Formula  Space group  System  Theory  Remark  Ionization energy [eV]  measured
GeSnTe2(010) slab  Cm  12.9-Å-thick slab  r2SCAN  -  4.84  -
1T-SSeSn  -  atomically thin sheet, 3L  HSE06@PBE  doubtful  6.82  -
Ba2CdAs2  Cmc21  (100) surface, 6.8 Å film  HSE06@PBE  -  3.82  -
Ga3AlAs4  Cm  (010) surface, 10.2 Å film  HSE06@PBE  -  5.40  -
orthorhombic GeSe  -  atomically thin sheet, 1-layer  HSE06@PBE  -  4.75  GeSe (orthorhombic layered, Pnma): ionisation energy = 5.48 eV (XPS)
Ga2AlP3  I-4m2  (100) surface, 7.7 Å film  PBEsol+D3(BJ)  -  5.46  -
SnGeO4  P-421m  (100) surface, 9.2 Å film  revTPSS  -  7.95  -
beta-N4Sn3(0001) slab  P6_3/m  5.2-Å-thick slab  PBEsol  -  5.67  N4Sn3 (Fd-3m): ionisation energy = 5.9 eV (film)
2H-SnS2  P-3m1  sheet, 1 layer  HSE06  -  7.36  SnS2 (P-3m1): ionisation energy = 6.44 eV (single crystal, 300 K, slight surface contamination, possible band bending, XPS)
Hg2MgS2Se(11-20) slab  P3m1  6.4-Å-thick slab  HSE06@PBE  -  6.38  -
HfSSe  -  atomically thin sheet  PBEsol  doubtful  6.56  -
Mg4ZnO5  C2/m  (100) surface, 17.2 Å film  PBE  -  3.97  -
marcasite-type RuAs2  Pnnm  (010) surface, 12.3 Å film  PBE  -  5.01  -
3R-InSe  -  atomically thin sheet, 3L  PBE+D3(BJ)  -  5.48  -
AlPS4  I-4  (100) surface, 5.5 Å film  PBEsol  -  6.13  -
GaAl2Sb3  -  (11-20) film, about 9 Å thick ({110} on the underlying cubic axes), with As for the outermost Sb  PBE  -  4.92  -
NbO5V(010) slab  Cm  7.4-Å-thick slab  RPBE  -  6.64  -
Al5GaN6(10-10) slab  P31m  14.1-Å-thick slab  PBE0@PBE  -  7.15  -
Hf2N2O(101) slab  I4/mmm  11.2-Å-thick slab  TPSS  -  4.93  -
Al2O3  -  (100)-oriented slab, thickness ~12 Å, In replacing the outermost Al atoms  PBEsol  -  6.61  -
chalcopyrite AgAlTe2(110) slab  -  11.0-Å-thick slab  PBEsol  -  5.38  -
Bi2InSbTe6  -  sheet  PBE+D3(BJ)  doubtful  5.10  -
ScAl5N6  C2/m  (010) surface, 8.8 Å film  PBEsol  -  4.69  -
Bi2Sb2SeTe5  Cm  atomically thin sheet, 1-layer  LDA  doubtful  5.26  -
Bi2GeS2Te2(10-11) slab  R-3m  10.6-Å-thick slab  r2SCAN  -  4.75  -
alpha-OSn  P4/nmm  atomically thin sheet, 1-layer  vdW-DF-cx  -  5.50  OSn (P4/nmm): ionisation energy = 4.65 eV (film, p-type, measured in air, photoelectron spectroscopy in air)
Al6As3P2Sb(010) slab  Cm  6.1-Å-thick slab  PBE  -  5.30  -
Hg2Te3Zn(010) slab  Imm2  13.8-Å-thick slab  PBE  -  5.00  -
cubic BP(110) slab  -  9.6-Å-thick slab  PBE  -  5.59  -
Al5GaSb6(010) slab  Cm  13.2-Å-thick slab  r2SCAN  -  5.00  -
cubic Na3S4Sb(001) slab  -  17.8-Å-thick slab  LDA  -  6.05  -
S2SeZn3(11-20) slab  P3m1  7.7-Å-thick slab  PBE  -  5.90  -